Computed values

Crystal; Symmetry; Case; observed; Functional; Volume [Å^3/atom]
tetragonal GaNiPd6; #123; -; -; r²SCAN; 14.3
rhombohedral AlSrB2O6; #148; at 4 GPa; -; r²SCAN; 10.4
hexagonal Ni7Re; #187; -; -; GGA-PBEsol; 10.9
HfGeSi2O8; P3; -1.6% biaxial strain in the (0001) plane; -; PET-OMAD-S (machine-learned potential); 18.2
orthorhombic GaCe; #63; -2% biaxial strain in the (001) plane; -; GGA-PBEsol; 23.5
hexagonal tungsten disulfide (WS2); #187; +1.5% biaxial strain in the (0001) plane; unstrained WS2 (R3m): volume = 17.74 Å³/atom (diffraction); r2SCAN+D3(BJ); 19.0
tetragonal PdCaBN; #129; +3% biaxial strain in the (110) plane; -; rMS-RPBEl; 14.4
rhombohedral In4BPSb4; #160; -; -; GGA-PBEsol; 29.9
α-CdUO4; -; +3% biaxial strain in the (0001) plane; unstrained CdUO4 (Cmmm): volume = 14.09 Å³/atom (diffraction); r2SCAN+SOC; 12.8
rhombohedral Al3Ni2CoRu2; #160; +2% uniaxial strain along [1-100]; -; GGA-PBEsol; 12.3
rhombohedral Ga5In2N6Sb; #160; -; -; PET-OMat-S (machine-learned potential); 15.2
monoclinic Sn2Hg2S3Te; #8; -; -; SevenNet-0 (machine-learned potential); 27.3